First-principles data

CdHg3Se4 (R3m)
functional: Stillinger-Weber (force field)
elastic modulus C44: 19.29 GPa
VRH Poisson's ratio: 0.319
polycrystalline longitudinal sound velocity: 3.255 km s⁻¹
transverse acoustic velocity vT in polycrystalline form: 1.680 km s⁻¹
θD^el: 184.3 K

Al6P3AsSb2 (No. 156), constrained to the Ga6P3AsSb2 lattice
functional: DFT-PBEsol
elastic modulus C44: 31.78 GPa
VRH Poisson's ratio: 0.285
polycrystalline longitudinal sound velocity: 6.032 km s⁻¹
transverse acoustic velocity vT in polycrystalline form: 3.304 km s⁻¹
θD^el: 384.3 K

U2Nb (No. 191)
functional: PET-MAD-S 1.6 (machine-learned potential)
elastic modulus C44: 26.45 GPa
VRH Poisson's ratio: 0.401
polycrystalline longitudinal sound velocity: 3.184 km s⁻¹
transverse acoustic velocity vT in polycrystalline form: 1.296 km s⁻¹
θD^el: 164.2 K

face-centered cubic Pd
functional: DFT-PBEsol
elastic modulus C44: 78.93 GPa
VRH Poisson's ratio: 0.379
polycrystalline longitudinal sound velocity: 4.814 km s⁻¹
transverse acoustic velocity vT in polycrystalline form: 2.127 km s⁻¹
θD^el: 292.5 K
experiment: C44 71.2 GPa (0 K, low-temperature limit), Poisson's ratio 0.39 (296 K, annealed), longitudinal speed of sound 4.68 km/s (polycrystal), transverse speed of sound 1900 m/s (fcc), Debye temperature 275 K

Sc3As2S (P-3m1)
functional: PET-MAD-S 1.6 (machine-learned potential)
elastic modulus C44: 69.44 GPa
VRH Poisson's ratio: 0.220
polycrystalline longitudinal sound velocity: 6.041 km s⁻¹
transverse acoustic velocity vT in polycrystalline form: 3.618 km s⁻¹
θD^el: 442.2 K

CsKOsO4 (No. 82), constrained to the CsRbOsO4 lattice
functional: MACE-MPA-0 (machine-learned potential)
elastic modulus C44: 2.47 GPa
VRH Poisson's ratio: 0.387
polycrystalline longitudinal sound velocity: 2.324 km s⁻¹
transverse acoustic velocity vT in polycrystalline form: 0.997 km s⁻¹
θD^el: 110.8 K

Ta3MoC4 (No. 139)
functional: PET-MAD-S 1.6 (machine-learned potential)
elastic modulus C44: 76.78 GPa
VRH Poisson's ratio: 0.293
polycrystalline longitudinal sound velocity: 5.906 km s⁻¹
transverse acoustic velocity vT in polycrystalline form: 3.197 km s⁻¹
θD^el: 479.1 K

ScInGaTiO6 (R3)
functional: PET-OMat-S (machine-learned potential)
elastic modulus C44: 68.78 GPa
VRH Poisson's ratio: 0.317
polycrystalline longitudinal sound velocity: 6.847 km s⁻¹
transverse acoustic velocity vT in polycrystalline form: 3.546 km s⁻¹
θD^el: 521.3 K

Mo5Pt4Mn (No. 123)
functional: DFT-PBEsol
elastic modulus C44: 178.1 GPa
VRH Poisson's ratio: 0.285
polycrystalline longitudinal sound velocity: 5.736 km s⁻¹
transverse acoustic velocity vT in polycrystalline form: 3.146 km s⁻¹
θD^el: 428.2 K

Ga4Al2As3Bi3 (P3m1)
functional: DFT-r2SCAN
elastic modulus C44: 28.17 GPa
VRH Poisson's ratio: 0.249
polycrystalline longitudinal sound velocity: 4.041 km s⁻¹
transverse acoustic velocity vT in polycrystalline form: 2.336 km s⁻¹
θD^el: 256.6 K

CoNi7 (No. 139)
functional: EAM (force field)
elastic modulus C44: 121.9 GPa
VRH Poisson's ratio: 0.301
polycrystalline longitudinal sound velocity: 5.702 km s⁻¹
transverse acoustic velocity vT in polycrystalline form: 3.044 km s⁻¹
θD^el: 456.2 K

CeLaCd3Pb3 (P-4m2)
functional: SevenNet-0 (machine-learned potential)
elastic modulus C44: 22.48 GPa
VRH Poisson's ratio: 0.358
polycrystalline longitudinal sound velocity: 2.852 km s⁻¹
transverse acoustic velocity vT in polycrystalline form: 1.342 km s⁻¹
θD^el: 147.9 K

LuAlSi2 (P-3m1)
functional: MACE-MPA-0 (machine-learned potential)
elastic modulus C44: 56.88 GPa
VRH Poisson's ratio: 0.316
polycrystalline longitudinal sound velocity: 4.945 km s⁻¹
transverse acoustic velocity vT in polycrystalline form: 2.564 km s⁻¹
θD^el: 322.1 K

TaMnAl2 (No. 123)
functional: PET-OMat-S (machine-learned potential)
elastic modulus C44: 110.7 GPa
VRH Poisson's ratio: 0.249
polycrystalline longitudinal sound velocity: 5.507 km s⁻¹
transverse acoustic velocity vT in polycrystalline form: 3.182 km s⁻¹
θD^el: 426.0 K

AgCu2BiSe4 (No. 121)
functional: SevenNet-l3i5 (machine-learned potential)
elastic modulus C44: 10.19 GPa
VRH Poisson's ratio: 0.417
polycrystalline longitudinal sound velocity: 3.263 km s⁻¹
transverse acoustic velocity vT in polycrystalline form: 1.228 km s⁻¹
θD^el: 140.7 K

Sc2MnFeIr2Al2 (No. 115)
functional: PET-OMat-S (machine-learned potential)
elastic modulus C44: 81.48 GPa
VRH Poisson's ratio: 0.312
polycrystalline longitudinal sound velocity: 4.967 km s⁻¹
transverse acoustic velocity vT in polycrystalline form: 2.598 km s⁻¹
θD^el: 350.8 K

Ag7Cu (No. 166)
functional: PET-OMat-S (machine-learned potential)
elastic modulus C44: 19.52 GPa
VRH Poisson's ratio: 0.387
polycrystalline longitudinal sound velocity: 3.472 km s⁻¹
transverse acoustic velocity vT in polycrystalline form: 1.493 km s⁻¹
θD^el: 194.9 K

KAgC2N2 (No. 166)
functional: DFT-PBEsol
elastic modulus C44: 0.39 GPa
median optical excitation energy: 8.333 eV

K2AgAuS2 (No. 187)
functional: MACE-MPA-0 (machine-learned potential)
remark: doubtful: the cell is unstable against strain in DFT
elastic modulus C44: 14.45 GPa
VRH Poisson's ratio: 0.285
polycrystalline longitudinal sound velocity: 3.459 km s⁻¹
transverse acoustic velocity vT in polycrystalline form: 1.896 km s⁻¹
θD^el: 211.8 K

Au7Cu (I4/mmm)
functional: DFT-PBEsol
elastic modulus C44: 39.73 GPa
VRH Poisson's ratio: 0.425
polycrystalline longitudinal sound velocity: 3.396 km s⁻¹
transverse acoustic velocity vT in polycrystalline form: 1.226 km s⁻¹
θD^el: 163.3 K

Ru3Rh2Co7 (No. 156)
functional: PET-OMat-S (machine-learned potential)
elastic modulus C44: 96.93 GPa
VRH Poisson's ratio: 0.252
polycrystalline longitudinal sound velocity: 5.723 km s⁻¹
transverse acoustic velocity vT in polycrystalline form: 3.295 km s⁻¹
θD^el: 472.0 K

ZrFe2Sb (No. 194)
functional: PET-OMat-S (machine-learned potential)
remark: not the ground state
elastic modulus C44: 47.18 GPa
VRH Poisson's ratio: 0.303
polycrystalline longitudinal sound velocity: 4.933 km s⁻¹
transverse acoustic velocity vT in polycrystalline form: 2.624 km s⁻¹
θD^el: 344.0 K

Ba2MnGa2O6 (No. 166)
functional: SevenNet-l3i5 (machine-learned potential)
elastic modulus C44: 0.43 GPa
VRH Poisson's ratio: 0.396

TlAgMnSnCl6 (R3)
functional: MACE-MPA-0 (machine-learned potential)
elastic modulus C44: 6.25 GPa
VRH Poisson's ratio: 0.385
polycrystalline longitudinal sound velocity: 3.066 km s⁻¹
transverse acoustic velocity vT in polycrystalline form: 1.325 km s⁻¹
θD^el: 147.2 K